DFT results

orthorhombic TiVP2 (Imm2, orthorhombic), (010)-plane biaxial strain: +1.6% / PBEsol / calculated energy gap: 0.0 eV
hexagonal TaPbS2 (P6_3/mmc, hexagonal) / LDA (remark: doubtful) / average DOS within approximately ±0.2 eV of the Fermi level: 0.376 states/eV per atom
orthorhombic Ba2SnTiO6 (Amm2, orthorhombic) / HSE06+D3(BJ) / calculated minimum direct band gap: 4.308 eV
hexagonal CdZn (P-6m2, hexagonal) / PBE / cell volume per atom: 19 Å³ per atom
monoclinic HfZr2TiO8 (C2/m, monoclinic) / PBEsol / unit-cell parameter a: 9.529 Å / cell parameter along the b axis: 6.322 Å / lattice constant c: 4.788 Å / D_calc: 6.180 g/cc / mean NN distance: 2.012 Å / cell angle beta (conventional cell): 90.18 °
yuanjiangite (AuSn), (11-20)-plane biaxial strain: -4.5% / PBEsol / unit-cell parameter a: 4.258 Å / lattice constant c: 5.285 Å / D_calc: 12.05 g/cc / mean NN distance: 2.736 Å / distance from tin to the closest atom in its first coordination shell: 2.830 Å / maximum first-shell bond length around tin: 2.862 Å; vs experiment: unstrained AuSn (NiAs type, P63/mmc): density = 11.6 g/cm³; unstrained AuSn (NiAs-type hexagonal, P63/mmc): a = 4.322, c = 5.523 Å (literature experimental structure)
monoclinic In2GaAlS5O (Cm, monoclinic), -3.6% strain along the [010] axis, no transverse cell relaxation / optB88-vdW / electron band mass: 0.19 m₀
Ba2RuNbO6 (Fm-3m) / r2SCAN / calculated energy gap: 0.0 eV
trigonal TiMoN2 (P3m1, trigonal) / PET-MAD-S 1.6 (machine-learned potential) / cell volume per atom: 12 Å³ per atom
monoclinic SnMoS4 (Cm, monoclinic) / optB88-vdW / formation energy: -0.5 eV per atom
Fe4Co3Ni (Cmmm) / PET-OMat-S (machine-learned potential) / cell volume per atom: 11 Å³ per atom
ZrTaNb2N4 (P2/m), at 2.5 GPa / PBE / unit-cell parameter a: 5.451 Å / cell parameter along the b axis: 3.154 Å / lattice constant c: 5.436 Å / D_calc: 9.692 g/cc / mean NN distance: 2.209 Å
trigonal PbHgSSe (P3m1, trigonal), at a pressure of 2 GPa / HSE06 / calculated energy gap: 1.0 eV
BiCl3 (bismuth trichloride), two-dimensional structure / PBEsol / formation energy: -1.0 eV per atom
Ba3HfTi2O9 (Pmm2), -0.8% biaxial strain in the (001) plane / PBE / electron band mass: 0.81 m₀
Mg3CdZn2O6 (Cm) / PBEsol / distance from magnesium to the closest atom in its first coordination shell: 1.936 Å / maximum first-shell bond length around magnesium: 2.003 Å
NbCrCN (P3m1), +3% biaxial strain in the (11-20) plane, other dimensions held / r2SCAN / average DOS within approximately ±0.2 eV of the Fermi level: 0.161 states/eV per atom / strain energy per atom: 41.17 meV per atom / mean in-plane normal stress in the tension-positive convention: 21.53 GPa
tetragonal Na3V6N11 (P4bm, tetragonal) / PET-OMat-S (machine-learned potential) / cell volume per atom: 14 Å³ per atom
orthorhombic Ta2ZnSn (Pmmm, orthorhombic), (001)-plane biaxial strain: +0.8% / PBE / cell volume per atom: 18 Å³ per atom
trigonal HfSnS2Se2 (P3m1, trigonal), (0001)-plane biaxial strain: +1.5% / PBEsol / calculated minimum direct band gap: 1.210 eV
rhombohedral DyGaO3 (dysprosium orthogallate) (R3c, rhombohedral) / HSE06 / maximum local spin moment: 4.933 Bohr magnetons
tetragonal GaCu2Zn (P4/mmm, tetragonal) / optB86b-vdW / average DOS within approximately ±0.2 eV of the Fermi level: 0.247 states/eV per atom / average Fermi velocity: 11.64 10⁵ m/s
orthorhombic MnSiO4 (Cmmm, orthorhombic) / mBJ (remark: not the ground state) / directionally averaged hole effective mass (harmonic mean): 2.087 m₀ / maximum local spin moment: 2.556 Bohr magnetons
monoclinic YSc2In2N5 (Cm, monoclinic), +2% equibiaxial strain in (001), other strain components zero / r²SCAN+rVV10 / directionally averaged hole effective mass (harmonic mean): 0.742 m₀